Calculated properties

C4H6ON2S2 (space group P-1, No. 2) / r2SCAN+rVV10 / volume per atom: 11.1 A^3/atom; vs lab value: volume 11.99 Å³/atom (296 K, diffraction)
Sn8Co (space group P-62m, No. 189) / r2SCAN+rVV10 / magnetic moment: 0.00 Bohr magnetons per atom
Y5Sb4Se(105) surface (space group Immm, No. 71) / r2SCAN+rVV10 / workfunction: 3.64 eV
Ca3WO6 (space group R-3) / r2SCAN+U / volume per atom: 13.9 A^3/atom; vs lab value: Ca3WO6 (P21/c): volume 12.91 Å³/atom (diffraction)
WTa3Lu12O28 (space group P1, No. 1) / DFT-HSE06 / computed band gap: 1.99 eV
hexagonal tantalum diboride / r2SCAN+rVV10 / computed band gap: 0.00 eV; vs lab value: band gap 0 eV (metallic, no gap)
Al2VTi4CN2 (space group R3m, No. 160) / DFT-r2SCAN / computed band gap: 0.00 eV
Mg7WBe8Si16P32 (space group I-4) / DFT-r2SCAN / enthalpy of formation: -0.38 eV atom⁻¹